Sc$_2$InN$_3$ (C2/c) / HISS / theoretical smallest direct gap: 3.161 eV
Bi$_3$SbO$_2$S$_4$ (Cm) / r2SCAN / average nearest-neighbor distance around Bi (CN = 3): 2.367 Å / average nearest-neighbor distance around Sb (CN = 3): 2.611 Å
HfMoFe$_4$ (F$\bar{4}$3m), titanium atom occupying a hafnium lattice site, 1 out of 4 / MACE-MPA-0 (machine-learned potential) / ΔE$_{sub}$: -0.06 eV
AuCoF$_6$, rhodium atom occupying a cobalt lattice site in a sheet, 1 out of 4 / HSE06 / theoretical widest band gap in the vicinity of the Fermi level: 1.704 eV / theoretical electronic gap between occupied and empty levels: 1.704 eV / net magnetic moment of the simulation cell (spin only): 12 μB / maximum local spin moment: 3.137 μB
lead disulfide (Pa$\bar{3}$) / PBEsol / E$_{form}$: -0.31 eV/atom
Ni$_6$GeTe$_2$ (I4mm), (100) slab, 5.5 Å thick / optPBE-vdW (remark: doubtful: it includes the strain energy of another functional's geometry) / γ$_{surf}$: 1.14 J m⁻²
MnPd$_2$Al$_4$ (C2/m) / PBEsol / D(E) averaged from about 0.4 eV below to about 0.4 eV above E$_F$: 0.545 states/eV per atom / spin polarization near the Fermi level: -55.27 % / maximum local spin moment: 1.974 μB
CuSe$_2$Cl (P2$_1$/c), sheet, 2 layers thick / r2SCAN+D3(BJ) / electron affinity χ: 4.92 eV
Ba$_3$V$_4$O$_{13}$ (C2/c), bromine atom occupying an oxygen lattice site (site 1 of 7), 1 out of 26 / MS-B86bl / theoretical widest band gap in the vicinity of the Fermi level: 2.159 eV / theoretical electronic gap between occupied and empty levels: 0.853 eV
Y4C5 (Pbam), P substituting for C (site 1 of 3), 1 in 20 / PBEsol / ΔE$_{sub}$: -1.90 eV
HfTi$_3$N$_4$ (C2/m), tungsten atom occupying a titanium lattice site (site 2 of 3), 1 out of 18 / HSE06 / D(E) averaged from about 0.4 eV below to about 0.4 eV above E$_F$: 0.314 states/eV per atom
Y$_4$Au$_3$Zn (P4/mmm) / PET-OMat-S (machine-learned potential) / E$_{form}$: -0.76 eV/atom
BaCuMnSe$_3$ (Cmcm), (110) slab, 11.4 Å thick / HSE06 (remark: doubtful: it includes the strain energy of another functional's geometry) / γ$_{surf}$: 0.26 J m⁻²
YBi$_3$Mo$_4$N$_{12}$ (C2) / WC (remark: doubtful: it includes the strain energy of another functional's geometry) / alloy formation enthalpy from the C2/c parent compounds YMoN$_3$ and BiMoN$_3$: -5.205 meV atom⁻¹
YSc$_4$In$_3$N$_8$ (C2/m), neutral vacancy on the nitrogen sublattice (next to 1 In and 5 Sc), 32-atom cell, μ$_i$ = μ$_i$(pure element) / r2SCAN+D3(BJ) / defect formation energy: 3.82 eV
Sc$_6$Ga$_2$N (Fm$\bar{3}$m), (111) slab, 10.0 Å thick / PBEsol / theoretical E$_{gap}$: 0.00 eV
YZrGe (P4/nmm) / PBEsol / stiffness matrix element C33: 183.9 GPa / stiffness matrix element C44: 49.22 GPa / Hill-averaged Poisson ratio: 0.284 / longitudinal acoustic velocity (polycrystalline average): 4.869 km/s / transverse wave speed c$_T$ in a polycrystalline solid: 2.673 km/s / Debye temperature from elastic wave velocities: 314.8 K
A15 Mo$_3$Ge (Pm$\bar{3}$n), nickel atom occupying a germanium lattice site, 1 out of 8 / r2SCAN-L / D(E) averaged from about 0.4 eV below to about 0.4 eV above E$_F$: 0.521 states/eV per atom
hafnium trisulphide (P2$_1$/m), yttrium atom occupying a hafnium lattice site, 1 out of 8 / r2SCAN+D3(BJ) / theoretical widest band gap in the vicinity of the Fermi level: 1.322 eV / theoretical electronic gap between occupied and empty levels: 0.000 eV; vs measured: undoped HfS3 (monoclinic P2_1/m, P21/m): band gap 2.45 eV (single crystal, UV-VIS absorption)
Ba$_3$Hf$_2$VO$_9$ (P$\bar{3}$m1), neutral vacancy on the hafnium sublattice, 30-site supercell / HSE06 / spin polarization near the Fermi level: -27.66 % / net magnetic moment of the simulation cell (spin only): 2 μB / maximum local spin moment: 0.640 μB
RbK2Ag3C6 (C2/m) / PBEsol / directional harmonic mean hole mass ⟨1/m$_h$*⟩⁻¹: 0.981 m0 / Hill-averaged shear modulus G$_H$: 15.71 GPa / isotropic Young's modulus in the Voigt–Reuss–Hill (VRH) scheme: 40.55 GPa / ω$_{max}$(Γ) of the simulation cell: 1980 cm-1 / alloy formation enthalpy from the P4/mmm parent compounds KAgC$_2$ and RbAgC$_2$: 2.788 meV atom⁻¹ / Hill-averaged Poisson ratio: 0.291
Ag2Cu (P4/nmm), (110) surface, 8.0 Å film / LDA (remark: doubtful: it includes the strain energy of another functional's geometry) / γ$_{surf}$: 1.39 J m⁻²
InGaAl3P5 (Imm2), (100) surface, 7.8 Å film / sX-LDA / theoretical E$_{gap}$: 1.59 eV
MgCdZn$_2$Te$_4$ (R3m), (11$\bar{2}$0) slab, 4.4 Å thick / PET-OMat-S (machine-learned potential) / γ$_{surf}$: 0.18 J m⁻²
Ru5PdGa6 (Immm), (001) surface, 12.7 Å film / r2SCAN+rVV10+SOC (remark: doubtful: it includes the strain energy of another functional's geometry) / γ$_{surf}$: 2.23 J m⁻²
InAl$_5$As$_6$ (P1), neutral aluminum-on-arsenic antisite defect (site 3 of 3), 36-site supercell / AM05 (remark: doubtful: the moment doesn't fit the electron count, so bands are partly filled on this k-mesh) / theoretical widest band gap in the vicinity of the Fermi level: 0.656 eV / theoretical electronic gap between occupied and empty levels: 0.000 eV
Y$_2$NiAl$_4$Si$_2$ (I4/mmm), neutral vacancy on the yttrium sublattice, 36-site supercell / HSE12s / D(E) averaged from about 0.4 eV below to about 0.4 eV above E$_F$: 0.275 states/eV per atom
copper trifluoride, neutral vacancy on the copper sublattice in a sheet, 32-site supercell / r2SCAN+D3(BJ)-ATM / E$_{vac}$ − E$_{VBM}$: 10.24 eV
BaCo$_2$B$_2$ (I4/mmm) / r2SCAN / E$_{form}$: -0.23 eV/atom
BaSrScTiO$_6$ (F$\bar{4}$3m) / vdW-DF-cx / theoretical E$_{gap}$: 0.00 eV
Mn$_2$Co$_3$Al (Cmmm) / PBEsol / D(E) averaged from about 0.2 eV below to about 0.2 eV above E$_F$: 0.432 states/eV per atom / spin polarization near the Fermi level: 90.08 % / maximum local spin moment: 2.625 μB
Ti$_3$AgS$_6$ (R$\bar{3}$) / LDA (remark: doubtful: it includes the strain energy of another functional's geometry) / E$_{form}$: -1.36 eV/atom